Simulation summary

1. Ag6O(SeO4)2 (space group Fm-3m, no. 225): HSE06 hybrid DFT calculated lowest direct bandgap 1.31 eV, D_calc 6.06 g/cm^3, E_hull (compound itself excluded from the hull) 40 meV/atom
2. La3Mg6Sb7O28 (space group P-1): HSE06 hybrid DFT calculated lowest direct bandgap 3.12 eV
3. AgP3 (space group I-42d, no. 122), spin-paired calculation: r2SCAN+rVV10 calculated lowest direct bandgap 0.73 eV
4. KNa2P (space group Fm-3m, no. 225): LAK calculated lowest direct bandgap 2.11 eV
5. LaAlZrO5 (space group C2, no. 5): r2SCAN meta-GGA calculated lowest direct bandgap 2.40 eV
6. Lu3Cu2FeO7 (space group P3m1, no. 156): r2SCAN+U calculated lowest direct bandgap 1.52 eV
7. Ni3(PO4)2 (space group R-3m, no. 166): r2SCANh calculated lowest direct bandgap 4.43 eV, D_calc 4.92 g/cm^3, E_hull (compound itself excluded from the hull) 52 meV/atom [measured: Ni3(PO4)2 (P21/c): band gap = 4.74 eV (powder, diffuse reflectance)]
8. Ca3Zn2S5 (space group P3m1, no. 156): r2SCAN meta-GGA calculated lowest direct bandgap 1.13 eV